When rhombohedral Al₂O₃ (R3̄) is calculated with HSE06@PBE, the calculated bandgap energy is 7.5 eV. As measured, Al2O3 (sapphire, R-3c) has a band gap of 9.0 eV (300 K).

When orthorhombic Al₂Ni₂CoTi (Amm2) (-0.8% strain applied along the [010] axis) is calculated with MACE-MPA-0 (machine-learned potential), the atomic volume is 13 Å3/atom.

We ran r2SCAN on GeSiCSn (P3m1) (+3.6% uniaxial strain along [0001]) and found that its density of states N(E) averaged over approximately E_F ± 0.2 eV is 0.064 states/eV per atom.

We ran PBEsol on trigonal ordered CdS₀.₇₅Te₀.₂₅ (P3m1) and found that its C44 is 12.45 GPa, its ν (Hill average) is 0.374, its polycrystalline longitudinal sound velocity is 3.783 km/s, its S-wave velocity of the polycrystalline material is 1.699 km/s and its Debye characteristic temperature from elastic data is 190.3 K.

We ran PBEsol on tetragonal Y₂O₃ (P4̄2₁c) (+0.8% isotropic strain within the (110) plane) and found that its m_e* is 0.51 mₑ.

We ran MACE-MPA-0 (machine-learned potential) on rhombohedral AlCr₂SbSe₆ (R3) and found that its C44 is 20.09 GPa, its ν (Hill average) is 0.267, its polycrystalline longitudinal sound velocity is 3.893 km/s, its S-wave velocity of the polycrystalline material is 2.196 km/s and its Debye characteristic temperature from elastic data is 251.3 K.

When Pd2Si (P63/mmc) is calculated with SevenNet-0 (machine-learned potential), the formation energy per atom is -0.6 eV atom⁻¹. Measurements on Pd2Si (P-62m) find a formation enthalpy of -240 kJ/mol (298 K).

We ran PBEsol on orthorhombic Ru₂PbSrO₆ (Amm2) and found that its formation energy per atom is -1.5 eV atom⁻¹.

When trigonal Hg₃SSeTe (P3m1) is calculated with r2SCAN, the atomic volume is 30 Å3/atom.

We ran LDA on vacancy-ordered double perovskite SnCs₂Cl₆ (+2.4% strain applied along the [001] axis) and found that its atomic volume is 28 Å3/atom. In the lab, unstrained SnCs2Cl6 (Fm-3m) shows a volume of 30.77 Å³/atom (diffraction).

When trigonal ordered In₀.₂₅Ga₀.₇₅Te (P3m1) is calculated with LDA, the density of states N(E) averaged over approximately E_F ± 0.2 eV is 0.020 states/eV per atom, the shear modulus (VRH average) is 16.10 GPa, the E_VRH is 40.27 GPa, the C11 is 73.15 GPa, the C12 is 20.77 GPa and the C13 is 10.72 GPa.

When zinc blende Si₀.₅Ge₀.₅ (+1.2% isotropic strain within the (110) plane) is calculated with PBEsol, the minimum optical phonon frequency ω_min at the Γ point (imaginary modes negative) is 395.9 cm⁻¹.

We ran MACE-MPA-0+D3(BJ) (machine-learned potential) on In3GaSe4 (P3m1) and found that its atomic volume is 29 Å3/atom.

When tetragonal Mn₂ScSr₅O₁₀ (I4/mmm) is calculated with r2SCAN, the net magnetic moment μ is 0.4 μ_B/atom.

We ran PBEsol on monoclinic Ni₄HfCaSi₄ (C2/m) (-1% strain applied along the [100] axis) and found that its density of states N(E) averaged over approximately E_F ± 0.2 eV is 0.586 states/eV per atom, its energy difference ΔE with respect to the unstrained lattice is 0.692 meV/atom and its uniaxial tensile stress (negative in compression) is -1.594 GPa.

When trigonal ordered W₀.₅Mo₀.₅N (P3̄m1) (+0.8% isotropic strain within the (0001) plane) is calculated with PET-OMat-S (machine-learned potential), the energy difference ΔE with respect to the unstrained lattice is 2.660 meV/atom and the ⟨σ_∥⟩ (tension positive) is 5.185 GPa.

When rhombohedral ordered Ga₀.₅Al₀.₅As₀.₅Sb₀.₅ (R3m) (+1% strain applied along the [0001] axis) is calculated with PET-OMAD-S (machine-learned potential), the atomic volume is 26 Å3/atom.

We ran MACE-MPA-0 (machine-learned potential) on CoCu2 (I4/mmm) (+2% biaxial strain in the (110) plane, other dimensions held) and found that its energy difference ΔE with respect to the unstrained lattice is 8.283 meV/atom and its ⟨σ_∥⟩ (tension positive) is 5.420 GPa.

When GeAs2S2Te2 (R3m) is calculated with rev-vdW-DF2, the calculated density is 5.409 g/cm^3, the avg. NN distance r_NN is 2.699 angstrom, the unit-cell parameter a is 3.887 angstrom, the lattice constant c is 38.13 angstrom and the average first-shell bond length around the As site is 2.726 angstrom.

When face-centered cubic Ni is calculated with PW91, the net magnetic moment μ is 0.6 μ_B/atom. Experimentally, it has a saturation moment per atom of 0.61 μB (fcc, 0 K).

We ran PBE on tetragonal In₂CO (P4/mmm) (-1% isotropic strain within the (001) plane) and found that its average electron speed at the Fermi level is 8.135 10⁵ m/s, its energy difference ΔE with respect to the unstrained lattice is 2.141 meV/atom and its ⟨σ_∥⟩ (tension positive) is -2.371 GPa.

When tetragonal ordered SnSe₀.₅Te₀.₅ (P4/mmm) (pressurized to 1.5 GPa) is calculated with PBEsol, the atomic volume is 28 Å3/atom.

We ran PBEsol on rhombohedral BiFeO3 (R3c) (at 10 GPa) and found that its unit-cell parameter a is 5.461 angstrom, its lattice constant c is 13.04 angstrom, its calculated density is 9.258 g/cm^3, its avg. NN distance r_NN is 1.991 angstrom, its smallest first-neighbour distance of iron is 1.907 angstrom and its longest center-to-vertex distance in the Fe coordination polyhedron is 2.039 angstrom. Experiment gives BiFeO3 (R3c) at ambient pressure a density of 8.39 g/cm³ (polycrystal, X-ray). Experiment gives BiFeO3 (rhombohedral distorted perovskite, R3c) at ambient pressure a = 5.582, c = 13.869 Å (300 K, hexagonal setting, X-ray powder diffraction refinement).

When tetragonal ordered GaP₀.₅Sb₀.₅ (P4̄m2) is calculated with MACE-MPA-0 (machine-learned potential), the shear modulus (VRH average) is 32.19 GPa, the E_VRH is 81.98 GPa, the C11 is 103.5 GPa, the C12 is 27.24 GPa, the C13 is 48.16 GPa and the C33 is 89.24 GPa.